formula & symmetry & theory & result & expt. \\
\hline
tetragonal NbGeAs & P4/nmm, no. 129 & r²SCAN & density of states within about 0.2 eV of the Fermi level 0.289 states/eV per atom & - \\
Fe₂AlB₂ MAB phase & - & DFT-LDA & density of states within about 0.2 eV of the Fermi level 0.681 states/eV per atom; spin polarisation near the Fermi level -7.18 %; largest spin moment on one atom 0.962 μB & ordered moment 1.22 μB (for Fe, 5 K, SQUID saturation magnetization per Fe atom) \\